First-principles data

compound  space group  functional  remark  isotropic modulus of rigidity [GPa]  tensile modulus (isotropic) [GPa]  orientation-averaged Poisson's ratio  C11 [GPa]  C12 [GPa]  C13 [GPa]  experiment
helvite (Mn₄Be₃Si₃O₁₂S)  -  r2SCANh  -  47.9  127  0.330  176  99.7  99.7  -
L12 AuCu₃  Pm3̄m, no. 221  PBEsol  -  56.4  152  0.352  215  149  149  C11 = 190.7 GPa (single crystal), C12 = 138.3 GPa (fcc, single crystal, ordered); AuCu3 (fcc, Fm-3m): Young's modulus = 114.74 GPa (polycrystal)
hcp Sc  P63/mmc  r2SCAN0  -  46.0  111  0.202  126  44.0  16.6  shear modulus = 29.1 GPa (CRC handbook value), Young's modulus = 75.2 GPa (α, hcp, 300 K), Poisson's ratio = 0.269, C11 = 95 GPa, C12 = 39.7 GPa (hcp, 300 K), C13 = 29.4 GPa (295 K, measured values compiled by Hearmon)
Al₁₁NaO₁₇  P6₃/mmc, no. 194  r2SCAN0  -  78.8  206  0.305  368  142  73.6  Young's modulus = 210 GPa (beta alumina, ceramic, nominal composition), Poisson's ratio = 0.25 (β-Al2O3), C11 = 338 GPa (beta alumina, single crystal, inelastic neutron scattering), C12 = 143 GPa (beta alumina, single crystal, inelastic neutron scattering)
hcp Ho  -  MS2  -  29.0  71.4  0.230  79.1  21.2  26.5  shear modulus = 26.3 GPa (hexagonal), Young's modulus = 64.8 GPa (hexagonal), Poisson's ratio = 0.255 (derived from other measured elastic data), C11 = 76.5 GPa (hexagonal, single crystal, 298 K), C12 = 25.6 GPa (single crystal), C13 = 21.5 GPa (hcp, 300 K)
defect stannite In₂HgTe₄  -  r2SCAN  -  14.3  36.6  0.279  40.1  26.0  19.9  C11 = 43.1 GPa (defect stannite, single crystal, 77 K or room temperature, ultrasonic pulse superposition), C12 = 25.4 GPa (defect stannite, single crystal, 77 K or room temperature, ultrasonic pulse superposition), C13 = 21.8 GPa (defect stannite, single crystal, ultrasonic pulse superposition)
LiGaO2  Pna21  vdW-DF-cx  -  45.5  117  0.281  165  69.9  52.5  -
MgCu2-type Fe₂Zr  -  optB86b-vdW  -  70.1  184  0.313  237  127  127  shear modulus = 75.6 GPa (C15 Laves, polycrystal, corrected for porosity, ultrasonic pulse-echo), Young's modulus = 186 GPa (polycrystal, sound velocities), Poisson's ratio = 0.26 (polycrystal, derived from the sound-velocity E and G of Okada et al.)
Rh  -  PBE0  -  181  450  0.245  479  202  202  shear modulus = 150 GPa (fcc, 293 K), Young's modulus = 372 GPa (298 K), Poisson's ratio = 0.26 (fcc, 293 K), C11 = 413 GPa (fcc, 300 K), C12 = 194 GPa (fcc, 300 K)
tetragonal ZnF₂  -  LAK  -  39.9  108  0.351  146  101  99.4  shear modulus = 39.4 GPa, Poisson's ratio = 0.334 (rutile, 296 K, Hill average from single-crystal elastic constants, ultrasonic pulse), C11 = 125.5 GPa, C12 = 91.8 GPa, C13 = 83 GPa
zircon-type LuPO₄  -  r2SCAN  -  74.8  194  0.300  305  31.1  106  shear modulus = 73.3 GPa (Hill average of elastic constants measured by Brillouin scattering), Young's modulus = 192.1 GPa (Hill average of elastic constants measured by Brillouin scattering), Poisson's ratio = 0.31 (Hill average of elastic constants measured by Brillouin scattering), C11 = 320 GPa (Brillouin scattering), C12 = 36 GPa (Brillouin scattering), C13 = 115 GPa (Brillouin scattering)
brownmillerite-type Fe₂Ca₂O₅  -  r2SCAN+D3  -  59.1  155  0.316  211  97.1  98.9  -
hcp Hf  -  r2SCAN  -  62.2  158  0.267  196  74.8  67.5  shear modulus = 55.8 GPa (hcp), Young's modulus = 138 GPa (hexagonal, 298 K), Poisson's ratio = 0.29 (298 K), C11 = 181 GPa (hcp, single crystal), C12 = 77.2 GPa (hcp, single crystal, 298 K, contains 4.1 mass% Zr), C13 = 66.1 GPa (single crystal, 300 K)
cubic TiSrO₃  Pm3̄m, no. 221  SCAN  -  124  307  0.237  360  111  111  shear modulus = 112.8 GPa (pulse-echo ultrasonics at ambient conditions), Young's modulus = 267 GPa, Poisson's ratio = 0.226 (perovskite, 298 K, Hill average of single-crystal elastic constants, ultrasonic pulse), C11 = 318.1 GPa (cubic, single crystal), C12 = 102 GPa (single crystal)
CaB₆  Pm3̄m, no. 221  HSE06+D3  -  94.8  238  0.255  480  3.2  3.2  Young's modulus = 452 GPa (CaB6 type)
beryl (Al₂Be₃Si₆O₁₈)  -  BLYP  -  73.2  191  0.307  282  116  107  shear modulus = 79.2 GPa (beryl, 298 K, isotropic average), Poisson's ratio = 0.309 (beryl, single crystal, 298 K, sample of density 2.698 g/cm3, Hill average from single-crystal elastic constants, ultrasonic pulse), C11 = 304.2 GPa (beryl, single crystal, 298 K), C12 = 128.9 GPa (hexagonal, single crystal, 298 K), C13 = 118.5 GPa (hexagonal, single crystal, 298 K)
rutile MgF2  P42/mnm  BLYP  -  49.5  125  0.266  125  75.8  55.6  shear modulus = 54.6 GPa (rutile, single crystal, 293 K, Hill average from single-crystal constants, ultrasonic pulse), Young's modulus = 138.5 GPa (tetragonal), Poisson's ratio = 0.28 (298 K), C11 = 138 GPa (single crystal), C12 = 87 GPa (tetragonal, single crystal, 298 K), C13 = 61.5 GPa (tetragonal, single crystal, 298 K)
antifluorite Be₂C  -  vdW-DF2  -  216  473  0.0934  561  10.5  10.5  Young's modulus = 310 GPa (fibre or wire, along its axis), Poisson's ratio = 0.1
beta-brass (ZnCu)  Pm3̄m, no. 221  PBEsol  -  37.3  103  0.376  146  134  134  shear modulus = 36.9 GPa (298 K, Hill average of single-crystal elastic constants, ultrasonic), Poisson's ratio = 0.356 (298 K, adiabatic, Hill average of single-crystal elastic constants, ultrasonic), C11 = 127.9 GPa (beta-brass, single crystal, 298 K, ultrasonic pulsing), C12 = 109.1 GPa (beta-brass, single crystal, 298 K, ultrasonic pulsing); ZnCu (bcc): Young's modulus = 98.067 GPa (polycrystal)
TiOCl  Pmmn, no. 59  PBE+D3  -  32.1  76.9  0.197  150  7.2  16.4  -
PbFeO₄B  Pnma, no. 62  PBE+D3  D3 may have made this false  35.1  89.8  0.278  64.4  32.1  66.6  -
YAl2  Fd-3m  LDA  -  67.2  161  0.198  190  38.3  38.3  C11 = 171 GPa
perovskite NiKF₃  -  revPBE  -  34.9  88.7  0.271  116  38.6  38.6  shear modulus = 45.6 GPa (perovskite, 298 K, Hill average of measured single-crystal constants, ultrasonic pulse), Poisson's ratio = 0.273 (cubic perovskite, 298 K, Hill average of measured single-crystal elastic constants, ultrasonic pulse)
rock-salt KF  -  rVV10  -  19.0  48.5  0.280  82.1  14.2  14.2  shear modulus = 16.7 GPa (rock salt, 295 K, Hill average of single-crystal constants, ultrasonic pulse), Young's modulus = 41 GPa, Poisson's ratio = 0.274 (298 K), C11 = 65.6 GPa (NaCl type, single crystal, 298 K), C12 = 14.27 GPa (single crystal, 298 K)